First-principles data

- GaInSe₂ [#160], atomically thin sheet, 3 layers thick: revPBE+D3(BJ) cleavage energy E_cl 0.51 J m⁻²
- ZnNi, (110) slab, approx. thickness 8 Å, Pt instead of the outermost Zn: PBEsol magnetization M 0.06 μB/atom
- In₂CS [#156], substitutional titanium impurity at the indium site (4-fold site), at a (0001) biaxial strain of +1% (ordered structure's axes), site fraction 1/18: WC (remark: doubtful) net spin magnetisation per cell 0.926 μ_B
- Fe₂Li₂PAs [#99], substitutional carbon impurity at the phosphorus site, 1 out of 4: PBE lattice parameter a 3.705 angstrom, c-axis length 6.011 angstrom, ⟨d_NN⟩ (dopant site, 4-fold coordination) 1.877 angstrom, change in cell volume per atom -1.484 %
- Bi₂Li₃Na₃ [#187], substitutional selenium impurity at the bismuth site (next to 2 Li and 9 Na), 1 out of 6: revPBE+D3(BJ) (remark: doubtful) net spin magnetisation per cell 0.000 μ_B, highest spin moment of any atom 0.000 μ_B
- delta-Ni₃Ta: PBE atomic volume 12.4 A^3/atom [expt.: volume 12.22 Å³/atom (diffraction)]
- Mo₂Nb₂TiN₅ [#156]: PBE lattice parameter a 2.914 angstrom, c-axis length 14.13 angstrom
- Ni₃TaTi₂Ge₃ [#38]: PBEsol DOS near E_F (about ±0.4 eV) 0.653 states/eV per atom
- ScSbSeTe2, sheet: PBEsol (remark: doubtful) EA 4.03 eV
- NbSeSBr₂ [#2]: PET-OMat-S+D3(BJ) (machine-learned potential) polycrystalline shear modulus in the Voigt-Reuss-Hill approximation 16.32 GPa, Hill-averaged Young's modulus 40.87 GPa, Poisson's ratio from the Hill-averaged bulk and shear moduli 0.252
- Mo₂TeS₃, atomically thin sheet: HSE03 EA 3.88 eV
- Ga₅InP₆ [#8], (010)-oriented surface, d_slab = 17.5 Å: HSE06@PBE calculated smallest valence-to-conduction band gap at the same k-point 2.169 eV
- WSiC₂ [#115]: revPBE DOS near E_F (about ±0.4 eV) 0.639 states/eV per atom
- ZnCu₂ [#139], neutral interstitial oxygen atom, 27-site supercell: PBE+D3 DOS near E_F (about ±0.4 eV) 0.262 states/eV per atom
- Bi4Se5S [Pm]: PBE+D3(BJ) alloy formation enthalpy from the R3̄m parent compounds Bi₂S₃ and Bi₂Se₃ 5.541 meV per atom
- Al₂Ga₃InAs₆ [#8]: PBE mean separation ⟨d⟩ between arsenic and its 4 closest neighbors 2.520 angstrom
- gamma-Fe2SiO4 [Fd-3m], Al substituting for Si, 1 in 4: PBE lattice parameter a 8.279 angstrom, ⟨d_NN⟩ (dopant site, 4-fold coordination) 1.796 angstrom, change in cell volume per atom 0.962 %
- GdSb [Fm-3m]: PBE Fermi-surface average of v_F 7.684 10⁵ m/s, highest spin moment of any atom 7.038 μ_B
- AlB₂N₃ [#156], (112̄0)-oriented surface, d_slab = 5.5 Å: PBEsol E_surf 0.78 J m⁻²
- Pt₃Pd₃SiGe₂ [#6]: PET-OMat-S (machine-learned potential) polycrystalline shear modulus in the Voigt-Reuss-Hill approximation 38.61 GPa, Hill-averaged Young's modulus 107.3 GPa, frequency of the highest optical mode at Γ in the computed cell 371.4 cm⁻¹, alloy formation enthalpy from the P1 parent compounds PdPtGe and PdPtSi 3.808 meV per atom, Poisson's ratio from the Hill-averaged bulk and shear moduli 0.389, polycrystalline longitudinal sound velocity 4.066 km/s
- NiAs-type CuSn [#194], neutral tin vacancy, 32-site supercell: LDA DOS near E_F (about ±0.4 eV) 0.329 states/eV per atom
- In5As3Sb2 [I-4m2], (100) surface, 4.4 Å film: LDA EA 3.99 eV
- Sn3SSe5 [P31m], neutral Sn vacancy, 27-atom cell, from the pure elements: LDA (remark: doubtful: the cell, or its vacuum, may be too small for this result) defect formation enthalpy ΔH_f 2.72 eV
- 3R-MoS₂ [#160], atomically thin sheet, 5 layers thick: PBE0@PBE (remark: doubtful) ionization potential 5.83 eV [expt.: MoS2 (2H monolayer, P63/mmc): ionisation energy 6.02 eV (monolayer, UPS)]
- Al₁₀As₂Sb₅P₃ [#6]: PET-OMAD-S (machine-learned potential) atomic volume 24.9 A^3/atom
- Al₆SbAs₄P [#8]: r2SCAN bulk modulus B_0 74 GPa
- MoSn₂Ti₂Se₁₀ [#5], atomically thin sheet, 1 ML: rev-vdW-DF2 avg. NN distance r_NN 2.576 angstrom, geometric thickness (center to center of the outermost atoms) 3.240 angstrom, lattice parameter a 6.306 angstrom, length of lattice vector b 18.40 angstrom
- SnSi₅ [#44], (010)-oriented surface, H-terminated 17.8 Å slab: r²SCAN+rVV10 (remark: doubtful: it includes the strain energy of another functional's geometry) surface formation energy with respect to the bulk and H₂ molecules 0.262 J m⁻²
- SnSSe [#11], atomically thin sheet, 2 layers thick: HSE06@PBE calculated band gap 1.55 eV [expt.: SnSSe (alloy, P-3m1): band gap 1.59 eV (nanostructure, diffuse reflectance)]
- WTiN₂ [#187], (112̄0)-oriented surface, d_slab = 5.7 Å: MACE-MPA-0 (machine-learned potential) E_surf 2.07 J m⁻²
- Mg₂Li [#155], (101̄0)-oriented surface, d_slab = 6.3 Å: PBE calculated band gap 0.00 eV
- MoP [P-6m2], S substituting for P, 25% S: PBEsol DOS near E_F (about ±0.4 eV) 0.410 states/eV per atom